Calculated properties

With SevenNet-l3i5 (machine-learned potential), we obtain for Tl₃NSe₃ [#160] a formation energy from the elements of 0.02 eV/atom.

With SevenNet-0 (machine-learned potential), we obtain for Sr3MgO4 [P4/mmm] an isotropic shear modulus μ (Hill approximation) of 53.27 GPa, an E_VRH of 132.2 GPa, a second-order elastic constant C11 of 152.4 GPa, a second-order elastic constant C12 of 50.65 GPa, a second-order elastic constant C13 of 49.56 GPa and a second-order elastic constant C33 of 159.9 GPa.

Calculations on Bi₂S₃ [#166] (+1.5% biaxial strain in the (0001) plane) with rev-vdW-DF2 yield an elastic strain energy of 3.281 meV/atom and a mean biaxial stress (tension positive) of 1.371 GPa.

Calculations on MgCaAsI [#25] with MACE-MPA-0 (machine-learned potential) yield a minimum optical phonon frequency ω_min at the Γ point (imaginary modes negative) of 32.55 cm-1.

Calculations on Th₂N₂Se [#139] with HSE03 yield a calculated smallest valence-to-conduction band gap at the same k-point of 2.469 eV.

Calculations on W₃V₂Hf [#65] with LDA yield a calculated band-gap energy of 0.00 eV.

Calculations on stannite-type SnFeCu₂Se₄ (-1.5% uniaxial strain along [110], other dimensions held) with PBEsol yield a density of states N(E) averaged over approximately E_F ± 0.2 eV of 0.454 states/eV per atom, a DOS spin polarization near E_F of -44.14 %, a largest on-site spin moment of 2.945 Bohr magnetons, an elastic strain energy of 1.688 meV/atom and an applied uniaxial stress (σ > 0 for tension) of -1.523 GPa.

Calculations on a 2D sheet of ZrSSe (+3% biaxial strain in its plane) with LDA (remark: doubtful) yield an ionization energy of 5.97 eV.

Calculations on Hf3ZrO8 [P-42m] (-2% uniaxial strain along [001]) with r2SCAN yield a minimum optical phonon frequency ω_min at the Γ point (imaginary modes negative) of 88.20 cm-1, a mean high-frequency relative permittivity of 4.858, a long-wavelength index of refraction (isotropic average) of 2.204 and an optical anisotropy Δn (n_e − n_o) of -0.117.

Calculations on ZnSiN₂ [#156] (+0.5% uniaxial strain along [0001]) with WC yield a V/N of 10.5 A^3/atom.

Calculations on TiZrHfN₃ [#156] with r2SCAN yield a density of states N(E) averaged over approximately E_F ± 0.2 eV of 0.343 states/eV per atom.

Calculations on Sr2FeTaO6 [P4/mmm] (+0.5% uniaxial strain along [100]) with PBEsol yield a V/N of 12.4 A^3/atom. When unstrained Sr2FeTaO6 (P21/c) is measured, the volume is 12.57 Å³/atom (diffraction).

Calculations on TaLi₂SbO₆ [#146] with PBEsol yield an electron effective mass of 0.70 m_e.

Calculations on SrBaF₂Cl₂ [#74] with r2SCAN yield a harmonic average of the effective mass of holes over crystal directions of 1.684 m_e.

With PET-OMAD-S (machine-learned potential), we obtain for hcp Sr [P63/mmc] a B_0 of 12 GPa. When Sr (Fm-3m) is measured, the bulk modulus is 12.4 GPa (quoted experiment).

With PBE, we obtain for Ir₅CrMg₂C₂ [#127] a formation energy from the elements of 0.09 eV/atom.

With PBEsol, we obtain for TaNbW2 [P2/m] (-1% biaxial strain in the (001) plane) a cell parameter a of 2.759 Å, a unit-cell parameter b of 4.477 Å, a c-axis length of 5.366 Å, a D_calc of 16.30 g/cm^3, a mean nearest-neighbour (NN) spacing of 2.754 Å and a shortest bond length from W to its first coordination sphere of 2.752 Å.

Calculations on In3Al2P5 [R3m] (+1.2% biaxial strain in the (0001) plane) with LDA yield a calculated smallest valence-to-conduction band gap at the same k-point of 1.085 eV. Measurements on In3Al2P5 (alloy, P63mc) find a band gap of 2.23 eV (nanostructure, 300 K, photoluminescence).

With GFN1-xTB (tight binding), we obtain for 2H-SiC a second-order elastic constant C44 of 107.4 GPa, an isotropic Poisson ratio (VRH) of 0.231, a calculated Vickers hardness (empirical relation) of 20.07 GPa, a longitudinal sound speed in the polycrystalline material of 11.37 km s⁻¹, a speed of sound (shear waves, polycrystal) of 6.721 km s⁻¹ and a Debye characteristic temperature from elastic data of 987.3 K. When SiC (3-layer polytype, F-43m) is measured, the Debye temperature is 1110 K (calorimetric, T→0 limit from published cryogenic heat capacities). When SiC (6H, P63mc) is measured, the Knoop hardness is 2480 kgf/mm². When SiC (phase not stated) is measured, the longitudinal speed of sound is 11.82 km/s (ceramic, 293 K, sintered) and the transverse speed of sound is 7.27 km/s (approximate). When SiC (α, P63mc) is measured, the Poisson's ratio is 0.19 (ceramic).

With PBE+U, we obtain for BaSc2TiO6 [Imm2] a calculated band-gap energy of 3.01 eV.

With PW91, we obtain for cubic TiSrO₃ [#221] (at 4.5 GPa) (remark: doubtful) a harmonic average of the effective mass of holes over crystal directions of 1.102 m_e.

With PBEsol, we obtain for BeHg2Zn [P21] a cell parameter a of 4.709 Å, a unit-cell parameter b of 4.815 Å, a c-axis length of 6.364 Å, a D_calc of 11.12 g/cm^3, a mean nearest-neighbour (NN) spacing of 2.430 Å and a β (conventional cell) of 100.2 degrees.

With revPBE+D3, we obtain for InCuO [Cmme] a density of states N(E) averaged over approximately E_F ± 0.4 eV of 0.173 states/eV per atom.

Calculations on AlBN₂ [#164] (at 4.5 GPa) with PBE+D3(BJ) yield a V/N of 10.9 A^3/atom.